Simulation summary

[HSE06] CsPS4Zn [I-4, tetragonal]: calculated energy band gap = 4.00 eV
[PBEsol] Na2GeS3 [Cmc21]: calculated energy band gap = 2.33 eV
[HSE06] ClCsI4Sn2 [I4/mcm, tetragonal]: calculated energy band gap = 2.89 eV
[DD-r2SCANH with spin-orbit coupling] CuS2Sc [P3m1, trigonal]: calculated energy band gap = 1.77 eV [lab value: band gap = 2.05 eV (powder, diffuse reflection spectroscopy)]
[r2SCAN] NaUTeO6 [Cm], no spin: calculated energy band gap = 1.42 eV
[r2SCAN] Al2LaLuO6 [Pmc21, orthorhombic]: calculated energy band gap = 5.48 eV
[r2SCAN] ScMgIr2 [Fm-3m]: calculated energy band gap = 0.00 eV
[r2SCAN+rVV10] NbRbS2 [R3m, rhombohedral]: calculated energy band gap = 0.86 eV
[r2SCAN] Hf4InN3 [P63/mmc, hexagonal]: calculated energy band gap = 0.00 eV
[r2SCAN+rVV10] InNaSe2 [R-3m, rhombohedral]: calculated energy band gap = 1.47 eV
[HSE06] BiI2O2Sb [P4mm, tetragonal]: calculated energy band gap = 1.93 eV
[HSE06] BaPdS2 [Cmcm, orthorhombic]: calculated energy band gap = 1.20 eV
[DD-RSH-CAM with spin-orbit coupling] RbGeH3 [P21/m]: calculated energy band gap = 4.28 eV
[HSE06] ITe [C2/m, monoclinic]: calculated energy band gap = 0.95 eV [lab value: band gap = 0.78 eV (β, single crystal, thermal gap from conductivity, electrical conductivity vs temperature)]
[DD-r2SCANH with spin-orbit coupling] NaScMo2O8 [P-3m1]: calculated energy band gap = 6.71 eV
[HSE06] AsCuMgPSc [P3m1, trigonal]: calculated energy band gap = 0.73 eV